Simulation summary

H-terminated Si(001)-(2×1) stepped surface whose SB step edges are not rebonded, reaction GeH2(g) + H* → GeH3* (insertion in a surface bond) at a surface Si atom at a step's edge, 4.73 nm² slab cell by transition-state theory on RPBE//r2SCAN+rVV10 (remark: not checked against measurements) -> log10 of the rate of crossing the barrier in s⁻¹ (from the gas at 1 Torr, per free site, 400 °C) 1.2, log10 of the rate of crossing the barrier in s⁻¹ (from the gas at 1 Torr, per free site, 600 °C) 1.4, log10 of the rate of crossing the barrier in s⁻¹ (from the gas at 1 Torr, per free site, 800 °C) 1.7, log10 of the rate of crossing the barrier in s⁻¹ (from the gas at 1 Torr, per free site, 1000 °C) 1.8, log10 of the rate constant of crossing the barrier in s⁻¹ (from the adsorbed state, 400 °C) 10.1
low-density amorphous InGaZnO4 (5.24 g/cm³), O atom (bonded to 3 In at 2.04 to 2.15 Å), pristine structure from quench run 8 by r2SCAN with semicore states (remark: such values missed their lab check; a learned potential made the glass) -> quadrupole coupling C_Q of ¹⁷O 5.18 MHz
SiHMe3 adsorbed on bare AlN(10-10), coverage 1.08 per nm², reacted: split into SiC2H7 (on Al and N) and CH3 (on Al), 1 Si-C bond opened by ωB97M-V//r2SCAN+rVV10 (remark: not checked against measurements; other products may be lower) -> reactive adsorption energy from the gas (negative if exothermic) -2.89 eV
H_i in a-Ga-Zn-O (Ga:Zn = 1:2), N = 156 atoms, sample 4 by HSE06 + transition-state theory with r2SCAN prefactors (remark: a learned potential made the glass; the activation energy is too high, to judge by measurements) -> log10 of the defect's diffusivity in cm²/s (charge +1, at 100 °C) -18.9, log10 of the defect's diffusivity in cm²/s (charge +1, at 200 °C) -15.2, log10 of the defect's diffusivity in cm²/s (charge +1, at 300 °C) -12.8, log10 of the defect's diffusivity in cm²/s (charge +1, at 400 °C) -11.1
SiO2, O primary knock-on atom (PKA), α-quartz type, 2-fold Si coordination, 180 atoms per supercell, 0 K, a single 18.8 eV knock-on event about 3° off the stretching direction of one of the atom's bonds, at 43° to the vector to a bonded atom and 109° to the c axis, aimed 1.1 Å wide of the Si atom 1.2 Å downrange by r²SCAN (remark: not checked against measurements) -> potential energy over the perfect crystal's (at the trajectory's highest frame) 15.42 eV
Si on Mo's site in a stack of monoclinic HfO2(010) between Mo(110) electrodes with 5.6 more O per nm², electrode termination layer at interface 1, bonded to 9 Mo and 2 O atoms, sheet density 9.4×10¹³/cm² by LAK (remark: one site in one model; includes another atom's leaving its site; includes a wider rearrangement of the stack; not checked against measurements) -> formation energy at the electrode's Fermi level (against Si and bcc Mo) -0.67 eV
amorphous In-Ga-Zn-O (In:Ga:Zn = 2:1:2), O atom (bonded to 2 In and 2 Zn; 3.56 Å from the defect) at an O vacancy holding two H (charge 0; as two H on metals; the missing O was bonded to 2 In, 1 Ga and 1 Zn; nearest metals Zn at 1.9 Å, In at 2.2 Å, Ga at 2.3 Å, In at 2.6 Å and Zn at 3.1 Å) by r²SCAN (remark: not checked against measurements; a learned potential made the glass; includes a lasting rearrangement of the glass; with the core hole its sign may differ) -> initial-state O 1s binding-energy shift (relative to its element's mean in the defect-free film) 0.21 eV, initial-state O 1s binding-energy shift (relative to the same atom without the defect) 0.15 eV
third intermediate in the aqueous cleavage of the Si-N bond of Si(NH2)3-N(CH3)SiH3 (a cluster model of SiCN) by HF2⁻, 3 further explicit waters, etchant at 1 mol/L, associative path; at this point: adduct by ωB97M-V/SMD//B3LYP-D4 -> Si-N Wiberg bond order (bond to the leaving group) 0.36, intrinsic atomic orbital charge on the central Si 1.75 e, intrinsic atomic orbital charge on the leaving N -0.80 e, Si-F Wiberg bond order (new bond) 0.48
CuI bulk phase (F-43m), etch reaction CuI(s) + TMEDA(g) → CuI(TMEDA)(g) (TMEDA = tetramethylethylenediamine) by RPBE//r2SCAN+rVV10 (remark: only r2SCAN+rVV10 has a lab check's verdict) -> overall reaction energy per atom removed -0.01 eV
RuO2* dissociation to RuO* + O* on O/Ru(0001) with an initial coverage of 3.9 O atoms/nm², simulation cell of 1.02 nm² in the surface plane by optB88-vdW//rev-vdW-DF2 (remark: this method puts whole depositions too far uphill; the layer rearranges into a higher form than its reference, and a lower one may exist) -> reaction energy (each species adsorbed separately) 0.23 eV
Mo(110) slab with an AlCl adsorbate layer, simulation cell of 1.12 nm² in the surface plane by optB88-vdW//rev-vdW-DF2 (remark: not checked against measurements; lies above a mixture of thinner and denser layers in rev-vdW-DF2) -> mean adsorption energy per adsorbate (negative if bound) (3.6 per nm²) -2.81 eV
Mg and Hf co-doped wurtzite GaN (8.33% and 8.33% of cation sites, respectively), (0001) film, ε_xx = ε_yy = +2%, single SQS cell (Ga40Mg4Hf4N48) by LDA (remark: the same calculation in r2SCAN+rVV10 missed its lab check) -> optical permittivity perpendicular to c 5.98, optical permittivity along c 6.10
Σ41 (910)[001] symmetric tilt grain boundary in fcc Ir by r²SCAN (remark: this method missed its lab check) -> grain boundary energy 1.833 J/m², excess volume per area 0.33 Å
Ba–La pair (neutral atoms, isolated), lowest electronic state found, relative to the separated-atom limit by scalar-relativistic LDA (remark: not checked against measurements) -> interaction energy (1.4 Å apart) 81.96 eV, interaction energy (1.5 Å apart) 57.50 eV, interaction energy (1.6 Å apart) 39.50 eV, interaction energy (1.8 Å apart) 18.08 eV, interaction energy (2 Å apart) 7.481 eV, interaction energy (2.2 Å apart) 2.352 eV
β-Si3N4 (No. 176), boron interstitial defect (B_i), in the lowest-lying minimum on its diffusion path by HSE06 (remark: not checked against measurements) -> relaxation volume (charge +1, Fermi level at the valence band top) 6.5 Å³, relaxation volume (charge +1, Fermi level at the conduction band bottom) 8.7 Å³
polar orthorhombic (Pca21) ZrO2 with Te on 12.5% of the cation sites, mechanically free, single Zr28Te4O64 SQS, monodomain, long axis as 1, polarization as 3, sign of P taken from the fluorite reference by LDA (remark: not checked against measurements) -> elastic constant C44 87 GPa, elastic constant C55 93 GPa, elastic constant C66 115 GPa
YZn5 (P6/mmm) by r²SCAN -> lattice constant a 5.271 Å, lattice constant c 4.126 Å; vs experiment: a = 5.185, c = 4.382 Å (diffraction)
GaN, iron-on-gallium substitution (FeGa), neutral defect with 5 unpaired electrons by PBEsol -> on-site force constant of Fe (softest direction) 16.1 eV/Å², on-site force constant of Fe (intermediate direction) 16.5 eV/Å², on-site force constant of Fe (stiffest direction) 16.5 eV/Å²
monoclinic HfO2 (P21/c), As on O's site, on the 4e site with 3 Hf + 1 O neighbours at a mean 2.19 Å by r²SCAN -> unpaired electrons (charge +5) 0.0, unpaired electrons (charge +3) 0.0, unpaired electrons (charge +2) 1, unpaired electrons (charge +1) 0.0, unpaired electrons (charge -1) 0.0, local moment on the As atom (charge +2, in its PAW sphere) 0.32 μB
Pca2_1 Hf0.5Zr0.5O2 (111) slab in vacuum (5 cation layers), P along c, Hf and Zr ordered on alternate planes, 4 NH substituted for as many O per 45 Å² on each face by r2SCAN+rVV10 (remark: not checked against measurements) -> spacing between cation layers 1 and 2 (counted from the polarization's positive face) 2.901 Å, spacing between cation layers 2 and 3 (counted from the polarization's positive face) 2.963 Å, spacing between cation layers 3 and 4 (counted from the polarization's positive face) 2.972 Å, spacing between cation layers 4 and 5 (counted from the polarization's positive face) 2.915 Å
CH3Cl adsorbed on Ru/Si-terminated CsCl-type RuSi(110) by detailed balance with unit sticking on rev-vdW-DF2 (remark: this method missed its lab check on binding energies) -> log10 of the desorption rate constant in s⁻¹ (200 °C) 10.7, log10 of the desorption rate constant in s⁻¹ (300 °C) 11.3, log10 of the desorption rate constant in s⁻¹ (400 °C) 11.8
perovskite CaTiO3 with 4 Zr for Ti in 8 formula units, one quasi-random cell, stress-free, space group P1, pseudocubic axes a ≤ b ≤ c by r2SCAN+rVV10 (remark: not checked against measurements; includes local shifts around the defects) -> mean polar displacement of Ti along a 0.065 Å, mean polar displacement of Ti along b 0.046 Å, mean polar displacement of Ti along c 0.063 Å
fifth transition state in the aqueous cleavage of the Si-O bond of Si(OSiH3)F2-OSiH3 (a cluster model of SiO2) by H2PO4⁻, 3 further explicit waters, etchant at 1 mol/L, associative path; at this point: Si-O breaks by ωB97M-V/SMD//B3LYP-D4 -> Si-O Wiberg bond order (bond to the leaving group) 0.12, intrinsic atomic orbital charge on the central Si 1.93 e, intrinsic atomic orbital charge on the leaving O -0.89 e
AlN (wurtzite, overall cation-site occupancy: Mg 12.5%, Zr 12.5%, dopants in full columns along c), Al36Mg6Zr6N48 periodic cell, no epitaxial constraint, relaxed lattice by PBEsol (remark: the same calculation in r2SCAN+rVV10 missed its lab check) -> electromechanical coupling kt² 12.5 %